Computed values

1. Mg6O7Zn in R-3m, No. 166: PBE cell parameter a 3.014 Å, lattice parameter c 51.63 Å, ρ 3.965 g cm⁻³, average distance from each atom to its closest neighbor 2.125 Å, minimum distance from O to its nearest neighbors 2.111 Å, longest O–neighbour distance in the first coordination sphere 2.163 Å
2. Ba2O6SnTi in Amm2, No. 38, -2% uniaxial strain along [001]: PBE hole effective mass m_h* harmonically averaged over directions 1.220 m0, E_strain 3.380 meV per atom, uniaxial stress (+ tensile, − compressive) -3.677 GPa
3. PW in P-6m2, No. 187: optB88-vdW mean atomic volume 15 Å³ per atom [measured: PW (Pnma): volume = 14.39 Å³/atom (diffraction)]
4. CdMg5Te6 in C2, No. 5, +1% uniaxial strain along [010]: HSE06@PBE calculated E_g 1.0 eV